formula  symmetry  system  method  average volume per atom [A^3/atom]  experimental value
scandium indium yttrium nitride (Sc4In3YN8)  Pm  -  r²SCAN  12.3  -
D022 tantalum trialuminide  -  uniaxial [110] strain of +1%  EAM (force field)  16.9  unstrained TaAl3 (I4/mmm): volume = 15.75 Å³/atom (293 K, diffraction)
InGa3P3Sb  Pmm2  -  GGA-PBE  24.2  -
ordered Ge1.5Si1.5P4  C2  -  PET-MAD-S 1.6 (machine-learned potential)  19.5  -
ordered MgSn0.5Si0.5N2  I-4  at 2 GPa  PET-OMat-S+D3(BJ) (machine-learned potential)  12.0  -
TmV4Co4Ni4  I4/mmm  -  GGA-PBE  12.7  -
ordered Zr0.5Ti0.5NI  Pmm2  uniaxial [100] strain of -1.6%  PET-OMAD-S+D3(BJ) (machine-learned potential)  20.6  -
rhenium molybdenum oxide (ReMoO6)  P4/mmm  -  GGA-PBEsol  13.5  -
TaRu11  R32  -  GFN1-xTB (tight binding)  14.1  -
GeSi2C3  P3m1  -  r²SCAN+D3(BJ)  10.8  -
cobalt nickel silicide (Co3Ni2Si10)  C2/m  uniaxial [001] strain of +1%  GFN1-xTB (tight binding)  14.1  -
RuCo5  P-3m1  -3.6% biaxial strain in the (0001) plane  GGA-PBE  10.9  -